Computed values

We ran HISS on selenium replacing oxygen (Se(O)) (site 2 of 3) in orthorhombic GeO2 (Ama2, #40) (1-in-24 replacement) and found that its calculated largest Eg near the Fermi energy is 4.720 eV and its calculated HOMO-LUMO gap is 4.720 eV. Measurements on undoped GeO2 (rutile, P42/mnm) find a band gap of 4.68 eV (10 K, optical absorption).
We ran r²SCAN50 on monoclinic LaNi2O4 (C2/c, #15) (remark: doubtful) and found that its calculated largest Eg near the Fermi energy is 4.685 eV.
We ran DFT-r2SCAN on sulfur replacing oxygen (S(O)) (site 3 of 3) in orthorhombic Ta3O7F (Cmmm, #65) (14.3% S-doped) and found that its calculated largest Eg near the Fermi energy is 2.014 eV and its calculated HOMO-LUMO gap is 2.014 eV.
When a neutral missing hydrogen atom (V(H)) in trigonal LiAcSbH (P3m1, #156) (32-atom simulation cell) is calculated with DFT-HSE06, the calculated largest Eg near the Fermi energy is 0.909 eV, the calculated HOMO-LUMO gap is 0.342 eV, the net magnetic moment of the simulation cell (spin only) is 1 μ_B and the maximum site-projected spin moment is 0.059 μ_B.
When tetragonal Ca4AsBiO (I4mm, #107) is calculated with DFT-PBEsol, the calculated largest Eg near the Fermi energy is 1.006 eV and the calculated HOMO-LUMO gap is 1.006 eV.
We ran TM on Mn substituting for Cd in CdCN2 (R-3m) (25% Mn) (remark: doubtful) and found that its calculated largest Eg near the Fermi energy is 0.604 eV.
When bromine replacing tellurium (Br(Te)) in rhombohedral Sb2Se2Te (R-3m, #166) (1-in-7 replacement) is calculated with HSE06+D3(BJ), the calculated largest Eg near the Fermi energy is 0.685 eV and the calculated HOMO-LUMO gap is 0.000 eV.
When a neutral iodine-on-germanium antisite (I(Ge)) in trigonal KGeO6I (P312, #149) (54-atom simulation cell) is calculated with CAM-B3LYP, the calculated largest Eg near the Fermi energy is 2.833 eV, the calculated HOMO-LUMO gap is 1.674 eV and the maximum site-projected spin moment is 0.269 μ_B.
When nitrogen replacing oxygen (N(O)) (next to 3 Zr) in monoclinic PbZrO3 (P2_1/c, #14) (1-in-24 replacement) is calculated with PBE0-1/3 (remark: doubtful), the calculated largest Eg near the Fermi energy is 3.714 eV.
When a neutral oxygen interstitial (O(i)) in orthorhombic MgMoO4 (Cmcm, #63) (36-atom simulation cell) is calculated with DFT-HSE06, the calculated largest Eg near the Fermi energy is 4.888 eV and the calculated HOMO-LUMO gap is 4.888 eV. Experimentally, MgMoO4 (C2/m) has an optical gap of 4.97 eV (the energy at which the edge's Urbach tails converge, from 100 to 500 K, by optical absorption, on a single crystal).
When a neutral Hf-on-Si antisite in Sn2HfSiO6 (R3) (40-atom cell) is calculated with r²SCAN+rVV10, the calculated largest Eg near the Fermi energy is 2.061 eV and the calculated HOMO-LUMO gap is 2.061 eV.
When rhombohedral In4Al3P6As (R3m, #160) is calculated with DFT-HSE06, the calculated largest Eg near the Fermi energy is 1.849 eV and the calculated HOMO-LUMO gap is 1.849 eV.
We ran DFT-PBEsol on nitrogen replacing selenium (N(Se)) (site 2 of 2) in trigonal Cd3SSe2 (P31m, #157) (8.33% N-doped) and found that its calculated largest Eg near the Fermi energy is 0.557 eV and its calculated HOMO-LUMO gap is 0.000 eV.
When ZnSnPSb (Cc) is calculated with DFT-HSE06, the calculated largest Eg near the Fermi energy is 0.944 eV and the calculated HOMO-LUMO gap is 0.944 eV.
When a neutral missing tellurium atom (V(Te)) (site 5 of 6) in a sheet of Bi5SbSe3Te6 (30-atom simulation cell) is calculated with DFT-HSE06, the calculated largest Eg near the Fermi energy is 0.428 eV and the calculated HOMO-LUMO gap is 0.428 eV.
When monoclinic CdHgSSe (Pm, #6) is calculated with GW (G₀W₀@r²SCAN) (remark: doubtful: the k-mesh, or the interpolation on it, may be too coarse), the calculated largest Eg near the Fermi energy is 0.388 eV and the calculated HOMO-LUMO gap is 0.388 eV.